Simulation summary

## monoclinic InZnRbAs2(100) surface (C2/m, No. 12), 6.7 Å film
PBEsol results
E_vac − E_VBM: 3.51 eV

## monoclinic FeTaO4 (iron orthotantalate) (C2/m, No. 12)
LAK results
remark: doubtful: it includes the strain energy of another functional's geometry
E_form: -2.66 eV/atom

## trigonal K3V5O14 (potassium pentavanadate) (P31m, No. 157)
r2SCAN0 results
calculated max. energy gap near EF: 4.493 eV
calculated energy gap between occupied and unoccupied states: 4.493 eV

## As2Se3 (P-3m1), sheet, 1 layer
rVV10 results
electron affinity (EA): 4.94 eV

## tetragonal GaAgAu5 (P4/mmm, No. 123), neutral Au vacancy (VAu) (12-fold site), 28-atom cell, from the pure elements
r2SCAN-L results
remark: doubtful: it includes the strain energy of another functional's geometry
ΔEf: 0.46 eV

## hexagonal Ta5CN4 (P-6m2, No. 187), substitutional B on the N site (BN) (site 2 of 2), 1 in 16
rev-vdW-DF2 results
D(E) averaged from about 0.4 eV below to about 0.4 eV above EF: 0.399 states/eV per atom

## tetragonal Zn4Pt2Ba (P42/mnm, No. 136), substitutional Pd on the Pt site (PdPt), 1 in 8
r2SCAN results
D(E) averaged from about 0.4 eV below to about 0.4 eV above EF: 0.278 states/eV per atom

## hexagonal RhSr3N3 (P63/m, No. 176), substitutional Co on the Rh site (CoRh), 1 in 4
HSE06 results
remark: doubtful: the cell isn't fully relaxed
D(E) averaged from about 0.4 eV below to about 0.4 eV above EF: 0.109 states/eV per atom
spin polarization P close to the Fermi level: -1.57 %
net μ_spin per cell: 4 μ_B
largest single-site spin moment (m_max): 2.535 μ_B

## tetragonal Ga3Pt4Sr2Sb (P-4m2, No. 115), neutral Sb on the Ga site (SbGa) (5-fold site), 30-atom cell
PBEsol results
D(E) averaged from about 0.4 eV below to about 0.4 eV above EF: 0.430 states/eV per atom

## orthorhombic NbAgSe3 (Cmcm, No. 63)
LDA results
D(E) averaged from about 0.4 eV below to about 0.4 eV above EF: 0.173 states/eV per atom

## rhombohedral CuAg6(11-20) surface (R-3m, No. 166), 7.1 Å film
r2SCAN results
γ_surf: 1.09 J/m²

## Sc2GaSn3 (I41/amd), (001) surface, 22.6 Å film
HSE06 results
work function φ: 4.03 eV

## monoclinic Ca2Sr2Si3GeN4 (Pm, No. 6)
N12 results
remark: doubtful: the cell and its end members may not have kept one structure
ΔE_mix vs. P21/m SrCaGe2N2 and P21/m SrCaSi2N2: 19.13 meV/atom

## Sc3Pt2, (10-10) film, about 12 Å thick, with Pd for the outermost Pt
r2SCAN results
work function φ: 3.73 eV

## Ca2PoTe (P4/mmm)
GAM results
polycrystalline shear modulus in the Voigt-Reuss-Hill approximation: 19.05 GPa
E_Hill: 47.18 GPa
ΔE_mix vs. Fm-3m CaPo and Fm-3m CaTe: 8.396 meV/atom
Poisson's ratio νH in the Hill approximation: 0.238
longitudinal wave velocity of the polycrystalline aggregate: 3.396 km/s
polycrystalline transverse sound velocity: 1.991 km/s

## orthorhombic Cu3Ba2O5 (Cmmm, No. 65)
BLYP results
D(E) averaged from about 0.4 eV below to about 0.4 eV above EF: 0.298 states/eV per atom

## orthorhombic TaTi2Si6 (C222, No. 21), neutral Ta on the Ti site (TaTi), 36-atom cell
SOGGA results
D(E) averaged from about 0.4 eV below to about 0.4 eV above EF: 0.292 states/eV per atom

## orthorhombic Cu2LiCsBr4(010) surface (I222, No. 23), 12.5 Å film
r2SCAN+D4+SOC results
remark: doubtful: it includes the strain energy of another functional's geometry
γ_surf: 0.14 J/m²

## tetragonal AlCoY2(110) surface (P4/mmm, No. 123), 4.8 Å film
HSE06 results
remark: doubtful: it includes the strain energy of another functional's geometry
γ_surf: 1.41 J/m²

## KB3H8 (Cmcm)
r2SCAN results
cell length b: 7.943 angstrom
lattice parameter c: 8.029 angstrom
measured: a = 7.426, b = 8.081, c = 8.196 Å (298 K, diffraction, on the paper's own axes)

## tetragonal AlGa2In2As5 (I-4m2, No. 119)
PBEsol results
bulk modulus B: 64 GPa

## tetragonal Pd3Sc2Mg (P4/mmm, No. 123)
r2SCAN results
cell parameter a: 3.287 angstrom
lattice parameter c: 9.567 angstrom
density: 6.965 g/cm³
average distance from each atom to its closest neighbor: 2.811 angstrom
mean separation ⟨d⟩ between scandium and its 14 closest neighbors: 3.014 angstrom

## A15 triniobium germanide (Pm-3n, No. 223)
SCAN+rVV10 results
D(E) averaged from about 0.4 eV below to about 0.4 eV above EF: 1.022 states/eV per atom

## monoclinic Cd2MgSe3 (Cc, No. 9)
r2SCAN+rVV10 results
remark: doubtful: it includes the strain energy of another functional's geometry
E_form: -0.96 eV/atom